Calculated properties

Within PBE, NbW (space group R-3m) is found to have a volume of 17 Å³/atom. Cd2ZnS2Se (space group P3m1) was studied in PBE, where its volume equals 25 Å³/atom. HfZrS2Se2 (space group Cm) (+2.25% [001] uniaxial strain) was studied in PET-MAD-S 1.6+D3(BJ) (machine-learned potential), where its volume equals 24 Å³/atom. Measurements on Se (P3121) find a bulk modulus of 8.3 GPa (298 K). Within revPBE+D3(BJ), simple cubic Se (space group Pm-3m) is found to have a bulk modulus of 82 GPa. ordered Hf0.5Ti0.5B2 (space group P6/mmm) (+3.6% [0001] uniaxial strain) was studied in r2SCAN, where its mean transverse strain equals -0.541 %. Within MACE-MPA-0 (machine-learned potential), Ru2PtNiGe4 (space group Pm) is found to have a volume of 15 Å³/atom. Cu3Au3Sn2 (space group R-3m) was studied in PBEsol, where its volume equals 17 Å³/atom. GaAl2PAs2 (space group P3m1) (-1.5% uniaxial strain along [0001]) was studied in PBE, where its lattice constant a equals 4.012 Å, its lattice constant c equals 9.660 Å, its density equals 3.755 g/cm³, its mean distance to the nearest neighbour equals 2.424 Å, its shortest distance from As to its first shell of neighbours equals 2.456 Å and its longest distance from As to its first shell of neighbours equals 2.463 Å. Within HSE06@PBE, Al4PAs2Sb (space group Pmm2) (+3% (001) biaxial strain, out-of-plane dimension fixed) is found to have a calculated smallest direct gap of 1.524 eV. Within r2SCAN, W3ReSe2Te6 (space group Pm) (remark: doubtful: it includes the strain energy of another functional's geometry) is found to have an energy of formation of -0.2 eV/atom. ZrNbSiGe (space group Pmm2) was studied in r2SCAN+rVV10, where its calculated band gap equals 0.0 eV. In the lab, MnSiN2 (Pna21) shows a volume of 10.83 Å³/atom (diffraction). Within r2SCAN, MnSiN2 (space group Pna2_1) is found to have a volume of 11 Å³/atom. Lu3CuS3Te2 (space group P-62m) (-3% biaxial strain in the (10-10) plane) was studied in PBE, where its calculated smallest direct gap equals 1.380 eV. Within PBE, ordered HgS0.2Te0.8 (space group I4/mmm) (at 1.5 GPa) is found to have a volume of 27 Å³/atom. Within PBEsol, HfNbTi2O8 (space group Pm) ([100], [010] shear strain component = +3.6%) is found to have a net moment of 0.1 μB/atom. BeCd2ZnSe4 (space group Pmm2) was studied in LDA, where its calculated band gap equals 1.0 eV.